First-principles data

formula & space group & case & functional & remark & result & measured \\
\hline
trigonal Al3Y2BN6 & P3m1 & - & WC & - & calculated bandgap 1.14 eV & - \\
cubic NiLiCsF6 & F-43m & - & mBJ & - & calculated bandgap 3.98 eV & - \\
monoclinic Bi8NiFe3O16 & C2 & - & PBE+U & - & largest single-site spin moment (m_max) 3.730 Bohr magnetons & - \\
rhombohedral TiHf3N4 & R-3m & +1% biaxial strain parallel to (0001) & DFT-PBE & - & calculated bandgap 0.00 eV & - \\
monoclinic SiGe & Pm & -3% strain applied along the [001] axis & GW (G0W0@PBE) & doubtful: the step to a band edge, which was taken from another method's bands, may not hold here & calculated bandgap 0.49 eV & Si0.5Ge0.5 (alloy, amorphous): optical gap = 1.43 eV (film, hydrogenated a-Si,Ge:H, about 50 at.% Ge, magnetron sputtered, Tauc plot) \\
rhombohedral Al2AsSb & R3m & - & DFT-PBE & - & formation enthalpy -0.29 eV atom⁻¹ & - \\
galena (PbS) & - & - & PW91 & without LO-TO splitting & ω_max(Γ) 40 cm^-1 & highest zone-centre phonon = 65 cm⁻¹ (at 300 K) \\
orthorhombic GaLiAsCl & I212121 & +2% biaxial strain parallel to (010) & DFT-PBE & - & a-axis length 6.080 Å; unit cell dimension b 5.916 Å; c-axis lattice parameter 10.74 Å; D_calc 3.216 g/cm³; average distance from each atom to its closest neighbor 2.429 Å; shortest Ga–X distance (X in the first shell) 2.393 Å & - \\
tetragonal Ti3HfO8 & P-4m2 & - & DFT-PBE & - & a-axis length 3.859 Å; c-axis lattice parameter 9.927 Å; D_calc 5.057 g/cm³; average distance from each atom to its closest neighbor 1.980 Å; shortest Ti–X distance (X in the first shell) 1.967 Å; distance from titanium to the furthest atom in its first coordination sphere 2.012 Å & - \\
orthorhombic Sn2FeMn5 & Amm2 & +1% strain applied along the [010] axis & DFT-PBEsol & - & magnetic moment 1.21 μB/atom & - \\
L12 ScPt3 & Pm-3m & on the lattice of TiPt3 & DFT-PBE & - & lowest zone-center optical phonon frequency (negative if imaginary) 129.5 cm^-1 & - \\
TaMoN2 & Imm2 & - & optB88-vdW & - & average DOS within approximately ±0.2 eV of the Fermi level 0.362 states/eV per atom; mean Fermi velocity ⟨vF⟩ 4.799 10⁵ m/s & - \\
CsRbSnBr2Cl4 & I-4m2 & +1.5% shear strain between [100] and [001] & DFT-PBE & - & strain energy per atom 0.135 meV per atom; shearing stress 0.082 GPa & - \\
trigonal In3PAsSb & P3m1 & - & SevenNet-l3i5 (machine-learned potential) & - & formation enthalpy -0.16 eV atom⁻¹ & - \\
tetragonal NiCoF4 & I4/mcm & - & PBE+U & - & calculated Eg sampled on the k-grid (possibly larger than the full-zone gap, set to 0 when less than 0.1 eV) 3.80 eV & - \\
tetragonal MoBaS4 & I41/a & -2% strain applied along the [001] axis & PET-MAD-S 1.6+D3(BJ) (machine-learned potential) & - & cell volume per atom 27.6 Å³/atom & - \\